Computed values

NiMn(HF2)2F2 [P21/c] was studied in r²SCAN+U, where its maximum local magnetic moment equals 4.11 Bohr magnetons, its magnetisation μ_0M equals 0.30 T and its energy of the lowest non-ferromagnetic order relative to the ferromagnetic state equals -26 meV per magnetic atom.
UAsS [P4/nmm] was studied in GGA-PBE, where its maximum local magnetic moment equals 2.05 Bohr magnetons, its magnetisation μ_0M equals 0.46 T, its absolute DOS spin polarization at E_F equals 88 % and its energy of the lowest non-ferromagnetic order relative to the ferromagnetic state equals 6 meV per magnetic atom. When UAsS (P4/nmm) is measured, the ordered moment is 1.24 μB (for U, 4 K, neutron powder diffraction) and the saturation moment per atom is 0.39 μB (4.2 K, spontaneous moment from easy-axis magnetisation).
RbOsCl6 [R-3] was studied in r²SCANh, where its maximum local magnetic moment equals 1.69 Bohr magnetons, its magnetisation μ_0M equals 0.00 T and its energy of the lowest non-ferromagnetic order relative to the ferromagnetic state equals -18 meV per magnetic atom.
Within r²SCAN, Ca2EuWO6 [R3] is found to have a maximum local magnetic moment of 6.59 Bohr magnetons, a magnetisation μ_0M of 0.61 T and an energy of the lowest non-ferromagnetic order relative to the ferromagnetic state of 3 meV per magnetic atom.
Within r²SCAN+U, Cs2Cr2O5 [I213] is found to have a maximum local magnetic moment of 1.34 Bohr magnetons, a magnetisation μ_0M of 0.00 T and an energy of the lowest non-ferromagnetic order relative to the ferromagnetic state of -34 meV per magnetic atom.
NiF2 [P-3m1] was studied in r²SCAN+U+rVV10 (remark: the magnetic order is undecided), where its maximum local magnetic moment equals 1.75 Bohr magnetons, its magnetisation μ_0M equals 0.68 T and its energy of the lowest non-ferromagnetic order relative to the ferromagnetic state equals -0.2 meV per magnetic atom. Measurements on NiF2 (rutile, P42/mnm) find an ordered moment of 2 μB (for Ni).
Within r²SCAN, Gd2CuSb2 [P63/mmc] is found to have a maximum local magnetic moment of 7.13 Bohr magnetons, a magnetisation μ_0M of 0.00 T, an absolute DOS spin polarization at E_F of 0.0 % and an energy of the lowest non-ferromagnetic order relative to the ferromagnetic state of -7 meV per magnetic atom.
Mg3Fe2O5 [Cm] was studied in r²SCAN+U (remark: the magnetic order is undecided), where its maximum local magnetic moment equals 3.58 Bohr magnetons, its magnetisation μ_0M equals 0.06 T, its absolute DOS spin polarization at E_F equals 82 % and its energy of the lowest non-ferromagnetic order relative to the ferromagnetic state equals -43 meV per magnetic atom.
Within r²SCAN+rVV10, VIBr2 [Cmcm] (remark: the magnetic order is undecided) is found to have a maximum local magnetic moment of 1.85 Bohr magnetons, a magnetisation μ_0M of 0.19 T and an energy of the lowest non-ferromagnetic order relative to the ferromagnetic state of 3 meV per magnetic atom.
MnBeSi [P4/nmm] was studied in r²SCAN, where its maximum local magnetic moment equals 2.34 Bohr magnetons, its magnetisation μ_0M equals 0.00 T, its absolute DOS spin polarization at E_F equals 0.0 % and its energy of the lowest non-ferromagnetic order relative to the ferromagnetic state equals -59.4 meV per magnetic atom.
Within r²SCAN, NaCrF3 [Cc] (remark: the magnetic order is undecided) is found to have a maximum local magnetic moment of 3.09 Bohr magnetons, a magnetisation μ_0M of 0.71 T and an energy of the lowest non-ferromagnetic order relative to the ferromagnetic state of 0.0 meV per magnetic atom.
NaBa2IrO6 [Fm-3m] was studied in r²SCAN, where its maximum local magnetic moment equals 0.72 Bohr magnetons, its magnetisation μ_0M equals 0.00 T, its absolute DOS spin polarization at E_F equals 0.0 % and its energy of the lowest non-ferromagnetic order relative to the ferromagnetic state equals -15 meV per magnetic atom.
FeRh2Cd [Fm-3m] was studied in r²SCAN, where its maximum local magnetic moment equals 3.45 Bohr magnetons, its magnetisation μ_0M equals 0.90 T, its absolute DOS spin polarization at E_F equals 43 % and its energy of the lowest non-ferromagnetic order relative to the ferromagnetic state equals 227 meV per magnetic atom.
Within r²SCAN, Fe7P [Im-3m] is found to have a maximum local magnetic moment of 2.84 Bohr magnetons, a magnetisation μ_0M of 2.32 T, an absolute DOS spin polarization at E_F of 22 % and an energy of the lowest non-ferromagnetic order relative to the ferromagnetic state of 232 meV per magnetic atom.
1T-CrSe2 was studied in r²SCAN+rVV10, where its maximum local magnetic moment equals 2.65 Bohr magnetons, its magnetisation μ_0M equals 0.44 T and its absolute DOS spin polarization at E_F equals 53 %.
Within r²SCAN, V3Sn [Cmcm] is found to have a maximum local magnetic moment of 1.34 Bohr magnetons, a magnetisation μ_0M of 0.10 T, an absolute DOS spin polarization at E_F of 24 % and an energy of the lowest non-ferromagnetic order relative to the ferromagnetic state of -41 meV per magnetic atom.